DFT results

DFT (PBEsol) predicts that MgNi2Ga [Fm-3m] has a density of states within about 0.4 eV of the Fermi level of 0.573 states/eV per atom.

r2SCAN meta-GGA gives the v$_\text{B}^{0}$ defect (site 7 of 9) in B$_{12}$P$_6$As$_3$BiSb$_2$ [Pm] (24-atom cell, from the pure elements) a formation energy of 0.84 eV.

r2SCAN meta-GGA gives the (0001) hcp Tl surface (11.1 Å film) a work function of 3.48 eV. When Tl (P63/mmc) is measured, the work function is 3.84 eV (compiled value for the polycrystalline element).

DFT (PBE) gives CaZn$_4$Pd [Cmmm] a density of states within about 0.4 eV of the Fermi level of 0.410 states/eV per atom and an energy of mixing from CaPd5 and CaZn5 in the P6/mmm structure of -144.3 meV/atom.

DFT-LDA gives rock-salt AlAs [Fm$\bar{3}$m] a volume of 17.8 Å³/atom. In the lab, AlAs (F-43m) shows a volume of 22.67 Å³/atom (diffraction).

DFT (PBEsol) predicts that RbKCl$_2$ [P4/mmm] (remark: doubtful: it includes the strain energy of another functional's geometry) has a formation energy of -1.96 eV/atom.

DFT (PBE) predicts that the Al$_\text{Ge}$ defect in WGe$_2$ [I4/mmm] (1 in 18) has a density of states within about 0.4 eV of the Fermi level of 0.287 states/eV per atom.

DFT-LDA gives Sn$_3$Si$_7$ [I$\bar{4}$m2] a density of states within about 0.4 eV of the Fermi level of 0.135 states/eV per atom.